{"compound": "BePbZn6S8", "space_group": "Cm", "system": "neutral Be-on-Zn antisite (site 3 of 6), 32-atom cell", "method": "PBE0", "calculated width of the largest electronic gap close to EF [eV]": 2.215, "calculated HOMO-LUMO gap [eV]": 2.215}
{"compound": "rhombohedral K3B6O10Cl", "space_group": "R3m", "system": "neutral vacant B site (3-fold site), supercell of 60 atoms", "method": "HSE06 hybrid DFT", "calculated width of the largest electronic gap close to EF [eV]": 3.436, "calculated HOMO-LUMO gap [eV]": 2.604, "net magnetic moment of the simulation cell (spin only) [Bohr magnetons]": 1, "largest atomic spin magnetic moment [Bohr magnetons]": 0.648}
{"compound": "triclinic BiCuBaTe3", "space_group": "P-1", "system": "Bi-site Pb, sublattice concentration 1/6", "method": "r2SCAN+rVV10", "calculated width of the largest electronic gap close to EF [eV]": 0.946, "calculated HOMO-LUMO gap [eV]": 0.000}
{"compound": "MoCuO4-III", "system": "Cu-site Hf, sublattice concentration 1/4", "method": "r2SCAN meta-GGA", "remark": "not the ground state", "calculated width of the largest electronic gap close to EF [eV]": 0.513, "calculated HOMO-LUMO gap [eV]": 0.000}
{"compound": "monoclinic Al2Ga4P3Sb3", "space_group": "Pm", "system": "Ga-site Si (next to 1 P and 3 Sb), sublattice concentration 1/8", "method": "HSE06 hybrid DFT", "calculated width of the largest electronic gap close to EF [eV]": 0.586, "calculated HOMO-LUMO gap [eV]": 0.000}
{"compound": "cassiterite (SnO2)", "system": "Sn-site Ag, sublattice concentration 1/8", "method": "r2SCANh", "remark": "doubtful: a missing or small moment may come from starting with too little spin, or none", "calculated width of the largest electronic gap close to EF [eV]": 1.013, "net magnetic moment of the simulation cell (spin only) [Bohr magnetons]": 0.000, "largest atomic spin magnetic moment [Bohr magnetons]": 0.000, "expt.": "undoped SnO2 (P42/mnm): band gap = 3.6 eV (300 K, optical)"}
{"compound": "orthorhombic SiCl2", "space_group": "Pnma", "system": "neutral Li interstitial defect, supercell of 24 atoms", "method": "r2SCAN+D3(BJ)", "calculated width of the largest electronic gap close to EF [eV]": 2.117, "calculated HOMO-LUMO gap [eV]": 0.000}
{"compound": "monoclinic InYGeS4", "space_group": "P21", "system": "S-site Cl (site 1 of 4), sublattice concentration 1/16", "method": "DSH", "calculated width of the largest electronic gap close to EF [eV]": 1.559, "calculated HOMO-LUMO gap [eV]": 1.559, "net magnetic moment of the simulation cell (spin only) [Bohr magnetons]": 1, "largest atomic spin magnetic moment [Bohr magnetons]": 0.233}